Computed values

r2SCAN gives RbNiInF$_{6}$ (#74) a highest spin moment of any atom of 1.760 μB. r2SCAN gives Rb$_{2}$Na$_{3}$FeO$_{4}$ (#72) a highest spin moment of any atom of 3.900 μB. PBE gives Cr$_{4}$Ni$_{2}$B (#227) a highest spin moment of any atom of 0.000 μB. r2SCAN gives Eu2CdZn (P4/mmm) (at 2 GPa) a highest spin moment of any atom of 6.504 μB. PBEsol predicts that GdGa$_{3}$B$_{3}$ (#160) has a highest spin moment of any atom of 6.608 μB. HSE06 predicts that CsNiP$_{3}$O$_{9}$ (#146) has a highest spin moment of any atom of 1.787 μB. r2SCAN predicts that GdGaO$_{3}$ (gadolinium orthogallate) (#12) has a highest spin moment of any atom of 6.852 μB. PBE+U gives V$_{2}$Co$_{2}$O$_{3}$F$_{9}$ (#5) a highest spin moment of any atom of 3.070 μB. PBE+U predicts that LiV$_{6}$O$_{15}$F (#38) has a highest spin moment of any atom of 0.000 μB. PBE predicts that YCoAs (P63/mmc) has a highest spin moment of any atom of 0.010 μB. PBE gives Fe$_{6}$BP (#5) a highest spin moment of any atom of 2.270 μB. PBEsol gives BaSrReSnO$_{6}$ (#156) (in the BaSrMnSnO$_{6}$ lattice) a highest spin moment of any atom of 1.379 μB. Experimentally, BaMnSb2 (I4/mmm) has an ordered moment of 3.95 μB (for Mn, at 4 K, by neutron diffraction, on a single crystal). LDA gives BaMnSb$_{2}$ (#139) (-1.2% (100) biaxial strain) a highest spin moment of any atom of 3.787 μB. PBEsol predicts that Na2NiCl4 (I41/amd) (spins ferromagnetic) has a highest spin moment of any atom of 1.427 μB. PBE gives Cr$_{8}$Fe$_{3}$Ge$_{3}$Si$_{2}$ (#221) a highest spin moment of any atom of 2.510 μB. BLYP predicts that CuCrTiSe4 (Ima2) has a highest spin moment of any atom of 2.972 μB.